formula; space group; system; method; remark; volume per atom [Å^3/atom]; experiment
As1 Nb1 Si1; P4/nmm; -1.2% biaxial strain parallel to (001); PET-OMat-S (machine-learned potential); -; 16.2; unstrained As1 Nb1 Si1 (P4/nmm): volume 16.04 Å³/atom (diffraction)
L12 TaCo3; -; +2% axial strain in the [001] direction; DFT-PBE; -; 12.1; unstrained TaCo3 (Pm-3m): volume 12.36 Å³/atom (diffraction)
ordered PbTe0.25Se0.75; Pm-3m; -; DFT-PBEsol; -; 29.7; -
Ir1 Ru2; P-3m1; -; rev-vdW-DF2; -; 13.8; -
Na (sodium); Im-3m; under an applied pressure of 4 GPa; EAM (force field); -; 30.1; Na (Im-3m) at ambient pressure: volume 39.49 Å³/atom (293 K, diffraction)
rock-salt yttrium monosulfide; Fm-3m; -; DFT (r2SCAN); -; 21.1; volume 20.65 Å³/atom (diffraction)
ordered Cs0.5K0.5Br; P4/mmm; -; PET-OMAD-S (machine-learned potential); -; 41.8; -
rutile iridium oxide; -; +1.6% biaxial strain parallel to (001); DFT (LDA); -; 10.5; unstrained IrO2 (P42/mnm): volume 10.68 Å³/atom (diffraction)
NaHF2 (sodium hydrogen difluoride); I4/mcm; -; revPBE; -; 11.1; NaHF2 (R-3m): volume 11.98 Å³/atom (diffraction)
zinc-blende Si0.5Ge0.5; -; -1.6% biaxial strain parallel to (001); DFT (LDA); -; 20.7; -
Cu3 Pt1; Pm-3m; under an applied pressure of 6 GPa; PW91; -; 12.5; -
hexagonal yttrium oxysulphide; -; -; DFT-PBE; -; 16.5; -
CaF2-type nickel disilicide; -; under an applied pressure of 5 GPa; DFT-PBE; -; 13.1; NiSi2 (Fm-3m) at ambient pressure: volume 13.17 Å³/atom (diffraction)
wurtzite indium antimonide; P6_3mc; input geometry: Cmc2_1, No. 36; PET-OMAD-S (machine-learned potential); -; 34.6; InSb (F-43m): volume 33.98 Å³/atom (diffraction)
Pb1 Pd3; Pm-3m; -; PET-OMAD-S (machine-learned potential); -; 16.5; volume 16.16 Å³/atom (diffraction)
body-centered tetragonal indium; -; -; SevenNet-0 (machine-learned potential); doubtful; 27.7; volume 26.14 Å³/atom (diffraction)